Computed values

sodium lithium sulfide (Na₅LiS₆) (space group Amm2) was studied in DFT (PBE), where its lowest optical phonon at the zone centre (negative if imaginary) equals -71.94 cm⁻¹ and its mean electronic relative permittivity equals 3.871.
tetragonal BaTiO3 (space group P4mm) (+0.5% biaxial strain in the (100) plane) was studied in DFT (PBEsol), where its lowest optical phonon at the zone centre (negative if imaginary) equals -141.6 cm⁻¹, its mean electronic relative permittivity equals 6.153 and its long-wavelength refractive index (mean over directions) equals 2.481. Experiment gives unstrained BaTiO3 (perovskite, P4mm) a refractive index of 2.4. Experiment gives unstrained BaTiO3 (tetragonal perovskite, P4mm) an electronic permittivity of 5.3 (single crystal, ellipsometry).
ordered Ge₀.₂₅Si₀.₇₅ (space group P4̄m2) ((100) plane strained biaxially by +2%, remaining dimensions unchanged) was studied in DFT (PBEsol), where its lowest optical phonon at the zone centre (negative if imaginary) equals 123.4 cm⁻¹.
vanadium cobalt silicide (VCoSi) (space group F4̄3m) (-1% (001) biaxial strain) was studied in DFT (PBEsol), where its lowest optical phonon at the zone centre (negative if imaginary) equals 306.6 cm⁻¹.
Within SevenNet-0 (machine-learned potential), thorium osmium silicide (ThOs₂Si₂) (space group I4/mmm) (uniaxial strain ∥ [001]: +3%, transverse dimensions constant) is found to have a lowest optical phonon at the zone centre (negative if imaginary) of 49.67 cm⁻¹.
A sheet of germanium monosulfide was studied in DFT (PBEsol), where its lowest optical phonon at the zone centre (negative if imaginary) equals 81.14 cm⁻¹.
Within vdW-DF, HgGeN₂ (space group P6̄m2) is found to have a lowest optical phonon at the zone centre (negative if imaginary) of -97.25 cm⁻¹.
Cr5FeSe3Te3 (space group P3m1) was studied in PET-OMat-S (machine-learned potential), where its lowest optical phonon at the zone centre (negative if imaginary) equals 30.49 cm⁻¹.